Simulation summary

Within r²SCAN+rVV10, Ba11Te3S6F4 [R-3m] is found to have a volumetric mass density of 4.71 g/cm^3, a ΔE vs. competing phases of 42 meV/atom and a cohesive energy (E<sub>coh</sub>) of 5.01 eV/atom. Pb solute in Cu under +1.5 GPa at T = 480 °C was studied in LDA (remark: positive pressure is hydrostatic tension), where its solute–vacancy exchange barrier equals 0.208 eV, its relaxation volume per solute atom equals 13.6 Å3, its attempt frequency equals 2.23 THz and its solute diffusion coefficient as log₁₀ D (D in cm²/s) equals -12.03. Within PBEsol, HfO2: monoclinic HfO2 with 1 Mg and 1 O added, in charge state +2, structure 15276b is found to have an energy difference ΔE with respect to the starting configuration of 1.51 eV. Within PBEsol, SiO2: α-quartz with 1 C, 1 Na and 1 O added, in charge state +1, structure df5c56 is found to have an energy difference ΔE with respect to the starting configuration of -0.17 eV. ScNiAs [Pnma] was studied in r2SCAN, where its volumetric mass density equals 6.52 g/cm^3, its ΔE vs. competing phases equals -28 meV/atom, its cohesive energy (E<sub>coh</sub>) equals 4.94 eV/atom and its DOS at E<sub>F</sub> equals 0.05 per eV per atom. Au<sub>3</sub>Mg (112) [I4/mmm, No. 139] was studied in r2SCAN, where its surface energy per unit area equals 1.05 J m-2. the O-bridged Si dimer terminated by H (left) and OH (right) at a strain of −1% was studied in PBE, where its strain and steric energy equals -0.06 eV per dimer and its ionization energy E<sub>I</sub> equals 4.53 eV. Within r2SCAN, Cd<sub>2</sub>GeO<sub>4</sub> (111) [Fddd, No. 70] is found to have a semilocal ionisation potential IP = E<sub>vac</sub> − E<sub>V</sub> of 5.85 eV and a CBM depth below vacuum (semi-local functional) of 4.20 eV. Within r2SCAN, IrLi<sub>2</sub>Mg (331) [F-43m, No. 216] is found to have a surface energy per unit area of 1.14 J m-2. CaI<sub>3</sub>Tl [Pnma, No. 62] was studied in PBEsol ΔSCF, scaled to measurement, where its est. first 4f-to-5d transition energy of Ce(III) in absorption equals 3.30 eV. NbRh [Pmma, No. 51] was studied in r²SCAN+rVV10, where its E<sub>f</sub> equals -0.42 eV/atom. Within r2SCAN, CaAgSF [Ibca] is found to have an E<sub>f</sub> of -2.24 eV/atom.